Computed values

When Ge3IrPd3Pt2 (Pm, #6) (ε_biax = -3% in the (010) plane) is calculated with GGA-PBEsol (remark: doubtful), the strain-induced change in total energy is 17.28 meV per atom.
We ran GGA-PBEsol on In (P63/mmc) and found that its average volume per atom is 25.7 Å³ per atom. Experimentally, In (I4/mmm) has a volume of 26.14 Å³/atom (diffraction).
When a sheet of PtS2Se2Zr is calculated with HSE06@PBE, the calculated band gap is 1.24 eV.
We ran DFT-LDA on HgZnS2 (P3m1) (+1.6% biaxial strain in the (0001) plane) and found that its strain-induced change in total energy is 3.528 meV per atom and its mean in-plane stress (negative in compression) is 1.723 GPa.
We ran PW91 on Ge3SSe3Sn (Pmm2, #25) ([001] axis strained uniaxially by +1.5%) and found that its calculated band gap is 0.00 eV.
We ran GGA-PBE on BeHgTe4Zn2 (Pmm2, #25) (Pmm2 configuration, 29% heteroatomic pairs) and found that its average volume per atom is 30.1 Å³ per atom.
When BiIO2Sr (Cmcm, #63) ([100] axis strained uniaxially by -1.5%) is calculated with r²SCAN, the electron band mass is 0.54 m_e.
We ran PBE0 on Al2GaLu4O12Sc (R3, #146) ([1-100] axis strained uniaxially by +2.4%) and found that its calculated minimum vertical band gap is 6.308 eV.
We ran LDA (VWN) on Be2IP (P3m1, #156) (with the lattice vectors of Be2AsI) and found that its calculated band gap is 1.55 eV.
When Sc7V (P-6m2, #187) is calculated with GGA-PBEsol, the average volume per atom is 22.2 Å³ per atom.
We ran GGA-PBEsol on Fe3Ni2Pd (C2/m, #12) (ε_biax = +1% in the (001) plane) and found that its electronic density of states near the Fermi level (within about 0.2 eV) is 0.845 states/eV per atom, its spin polarisation near the Fermi level is -59.00 %, its maximum local spin moment is 2.741 μ_B, its strain-induced change in total energy is 2.222 meV per atom and its mean in-plane stress (negative in compression) is 3.092 GPa.
When CdSeTeZn (P3m1, #156) (ε_biax = +1% in the (0001) plane) is calculated with HSE, the calculated band gap is 0.51 eV.
When ferroelectric LN (under uniaxial strain of +1.6% in the [0001] direction, other dimensions fixed) is calculated with HSE06@PBE, the calculated band gap is 5.42 eV. As measured, LiNbO3 (R3c) has an optical gap of 3.9 eV (single crystal, 298 K, approximate, absorption edge near 320 nm, undoped, unreduced).
We ran GGA-PBEsol on a sheet of HfS6Sn2 and found that its calculated minimum vertical band gap is 1.498 eV.
When Ba2O6RuTi (P4/mmm, #123) (under 6 GPa) is calculated with GGA-PBE, the magnetic moment per atom is 0.06 Bohr magnetons per atom.
We ran GW (G₀W₀@PBEsol) on KLaTi2O6 (Amm2) and found that its calculated minimum vertical band gap is 4.031 eV.